DFT results

monoclinic Nb₂CaO₆ (space group C2/m, monoclinic), -1% biaxial strain parallel to (001) by HSEsol -> calculated smallest direct gap 5.365 eV, energy relative to the unstrained cell 1.978 meV/atom, mean in-plane stress, positive in tension -2.369 GPa
Sr3Y2O6 (space group I4/mmm), on the lattice of Sr3Sc2O6 by DFT-PBEsol (remark: without LO-TO splitting) -> highest zone-center phonon frequency 684 cm-1
WSnMo2S8 (space group P-6m2) by rVV10 -> density of states within about 0.4 eV of the Fermi level 0.086 states/eV per atom, shear modulus (Hill average) 21.16 GPa, Young's modulus (Hill average) 56.13 GPa, elastic constant C11 184.4 GPa, elastic constant C12 56.17 GPa, elastic constant C13 12.91 GPa
NbCoNiAl (space group F-43m), +1% uniaxial strain along [111] by optB88-vdW -> net magnetic moment 0.21 μB/atom
tetragonal NbK₂O₃F (space group I4mm, tetragonal) by DFT-HSE06 -> calculated smallest direct gap 4.002 eV
D022 Ni₃V, [001] axis strained uniaxially by +0.8% by DFT-PBEsol -> volume 10.8 Å³/atom; vs observed: unstrained Ni3V (I4/mmm): volume 11.14 Å³/atom (diffraction)
ZrGe (space group Cmcm), -1.5% biaxial strain in the (001) plane by DFT-HSE06 -> calculated band gap 0.00 eV; vs observed: unstrained ZrGe (Pnma): band gap 0 eV (metallic, no gap)
zincblende SiC, sheared by +0.75% between the [110] and [001] axes by AK13 -> mean electronic relative permittivity 6.387, long-wavelength refractive index (mean over directions) 2.527; vs observed: unstrained SiC (F-43m): electronic permittivity 6.52; unstrained SiC (cubic, F-43m): refractive index 2.7104 (at 467 nm, 300 K, high purity, defect free)
tetragonal Al₃MgBa (space group I4̄m2, tetragonal) by SevenNet-l3i5 (machine-learned potential) -> shear modulus (Hill average) 16.80 GPa, Young's modulus (Hill average) 44.40 GPa, elastic constant C11 62.02 GPa, elastic constant C12 22.31 GPa, elastic constant C13 34.49 GPa, elastic constant C33 72.52 GPa
beta-AgMgSb (space group P4/nmm, tetragonal), (100)-plane biaxial strain: +2.25%, cell clamped out of plane by DFT-PBEsol (remark: without LO-TO splitting) -> highest zone-center phonon frequency 187 cm-1
tetragonal Zn₆NbTi (space group P4/mmm, tetragonal) by DFT-PBEsol -> bulk modulus 127 GPa
trigonal HgCd₃Mg₂Te₆ (space group P3m1, trigonal) by mBEEF -> hole mass (harmonic mean over directions) 0.204 m_e